Calculated properties

At the WC level, Ga2PdLaSi in Imm2 shows a DOS within ~0.2 eV of E_F of 0.263 states/eV per atom. According to PET-MAD-S 1.6 (machine-learned potential), IrSrNaH6 in P3m1 has a volume per atom of 11.4 A^3/atom. At the hybrid DFT (HSE06) level, SnCu3 in P6_3/mmc (remark: without LO-TO splitting) shows an ω_max(Γ) of 204 1/cm. According to rigid-ion Morse (force field), ordered Mg0.75Zn0.25O in Cmmm has a volume per atom of 9.4 A^3/atom. According to GAM, AuBa2As in Fm-3m (on the lattice of Ba2AuSb) (remark: without LO-TO splitting) has an ω_max(Γ) of 73 1/cm. At the DFT (PBEsol) level, YTi2Ge2 in I4/mmm shows a DOS within ~0.2 eV of E_F of 1.008 states/eV per atom, a G_H of 51.85 GPa, an isotropic Young's modulus in the Voigt–Reuss–Hill (VRH) scheme of 133.7 GPa, a second-order elastic constant C11 of 139.3 GPa, a second-order elastic constant C12 of 78.07 GPa and a second-order elastic constant C13 of 78.10 GPa. According to DFT (PBEsol), SrZrAs2O8 in C2/m (at 12 GPa) has a volume per atom of 12.3 A^3/atom. According to PET-MAD-S 1.6 (machine-learned potential), Mg2RbCsP2 in P4mm has a wavenumber of the lowest-lying optical phonon at the Brillouin zone centre (negative if imaginary) of 66.08 1/cm, an isotropic average of the lattice thermal conductivity tensor at 300 K of 3.028 W/mK, an in-plane (⊥ c) lattice thermal conductivity at 300 K of 4.149 W/mK, a lattice thermal conductivity in the c direction at 300 K of 0.786 W/mK and a κ_l,avg (300 K, no isotope scattering) of 3.064 W/mK. At the r2SCAN+SOC level, Zn2PdLaSi in Imm2 shows a heat of formation of -0.65 eV/atom. At the hybrid DFT (HSE06) level, NbV2Pd3 in P4/mmm (remark: doubtful: it includes the strain energy of another functional's geometry) shows a heat of formation of -0.25 eV/atom. According to PET-OMat-S (machine-learned potential), Ni2Ge in P6_3/mmc has a wavenumber of the lowest-lying optical phonon at the Brillouin zone centre (negative if imaginary) of 91.98 1/cm. According to HSE06+D3(BJ), PtCl3I in C2/m (+2.4% biaxial strain in the (001) plane) has a calculated energy band gap of 1.15 eV. According to rev-vdW-DF2, In2AgZr in P4/mmm has a volume per atom of 21.0 A^3/atom. At the hybrid DFT (HSE06) level, Al2In2SbAs3 in P-4m2 shows a wavenumber of the lowest-lying optical phonon at the Brillouin zone centre (negative if imaginary) of 41.69 1/cm. According to SOGGA, GaCo3 in I4/mmm has a volume per atom of 10.9 A^3/atom. According to DFT (PBEsol), HfNi6Ge in P-6m2 has a wavenumber of the lowest-lying optical phonon at the Brillouin zone centre (negative if imaginary) of 95.31 1/cm, a basal-plane ρ_e-ph at 300 K of 54.24 μΩ-cm, a ρ_c (phonon-limited, 300 K) of 14.54 μΩ-cm, an EPC constant λ of 0.192 and a mean free path of electrons at 300 K of 6.534 nm. At the hybrid DFT (HSE06) level, TaTi3Ge2 in P-3m1 shows a calculated energy band gap of 0.00 eV. According to DFT (r2SCAN), MnBa2TeO6 in Fm-3m (+0.75% biaxial strain in the (001) plane) (remark: not the ground state) has a volume per atom of 14.0 A^3/atom. Experimentally, unstrained MnBa2TeO6 (Fm-3m) has a volume of 13.82 Å³/atom (2 K, diffraction). At the DFT (r2SCAN) level, chalcopyrite CdGeP2 in I-42d shows a volume per atom of 22.5 A^3/atom. In the lab, it shows a volume of 22.15 Å³/atom (diffraction). According to DFT (r2SCAN), In2PdZr in P4/mmm has a DOS within ~0.2 eV of E_F of 0.382 states/eV per atom, an average Fermi velocity of 6.460 10⁵ m/s, a Drude plasma energy ħω_p averaged over directions of 4.923 eV, a basal-plane Drude plasma energy ħω_p of 4.771 eV, an unscreened plasma frequency along c of 5.216 eV and a ρ_0λ averaged over transport directions of 14.79 10⁻¹⁶ Ω m². At the hybrid DFT (HSE06) level, SnInAgZr in Pmmm shows a DOS within ~0.2 eV of E_F of 0.328 states/eV per atom and an average Fermi velocity of 7.038 10⁵ m/s. According to Stillinger-Weber (force field), Hg8S5Te3 in P3m1 has a wavenumber of the lowest-lying optical phonon at the Brillouin zone centre (negative if imaginary) of 16.73 1/cm. At the PET-OMat-S (machine-learned potential) level, Ti2HfC2N in P3m1 shows an incompressibility of 247 GPa. According to PBE0+SOC, RbVN2 in I-42d has a calculated energy band gap of 2.01 eV.